First-principles data

BP (#194), +1.5% (0001) biaxial strain, out-of-plane dimension fixed
functional: GFN1-xTB (tight binding)
theoretical lowest direct bandgap: 0.828 eV
measured: BP (F-43m): smallest direct gap 4.25 eV (film, photo- and electroreflectance)

TlHBr2 (#140), +1.5% shear deformation between [110] and [001]
functional: GLLB-SC
theoretical lowest direct bandgap: 4.638 eV

KNbO3 (#99), +3.6% shear deformation between [110] and [001]
functional: WC
theoretical lowest direct bandgap: 2.970 eV

SbNO2F6 (Cmmm), at 2 GPa
functional: HSE06+D3
theoretical lowest direct bandgap: 6.107 eV
median energy of optical excitations: 14.09 eV

Al7P6Sb (Cm), +1.5% uniaxial strain along [010]
functional: DFT-HSE06
theoretical lowest direct bandgap: 1.321 eV

AuIn2AsS2 (#119)
functional: B3LYP
theoretical lowest direct bandgap: 0.256 eV

1T-SnSe2 (#164)
functional: rVV10
remark: doubtful: the gap is so narrow that the bands may be crossed or inverted
theoretical lowest direct bandgap: 0.313 eV
measured: smallest direct gap 1.62 eV (CdI2 type, single crystal, 300 K, forbidden direct transitions, optical absorption edge)

K2MgCl2I2 (#139), under 2 GPa
functional: DFT (LDA)
theoretical lowest direct bandgap: 3.835 eV

C10H6Tl2F4N4 (#12)
functional: DFT (LDA)
theoretical lowest direct bandgap: 1.780 eV

La6UO12 (#148)
functional: DFT-HSE06
theoretical lowest direct bandgap: 3.755 eV
reciprocal of the direction-averaged inverse hole effective mass: 3.181 m₀

InSiGe2C3N (#6)
functional: DFT-PBEsol
theoretical lowest direct bandgap: 2.479 eV

Mg2CdSn2S5 (#160)
functional: evGW0@r2SCAN
theoretical lowest direct bandgap: 1.228 eV

ordered YSc0.5Al0.5N2 (#119)
functional: TPSS
theoretical lowest direct bandgap: 0.476 eV

ZrPtS3Se (#8)
functional: HSE06+D3(BJ)
theoretical lowest direct bandgap: 1.495 eV

In5AlP6 (#6), lattice fixed to that of In5AlAs6
functional: r2SCANh
theoretical lowest direct bandgap: 1.222 eV

LuNbSe4 (#15), (001)-plane biaxial strain: +1%
functional: DFT-HSE06
theoretical lowest direct bandgap: 0.737 eV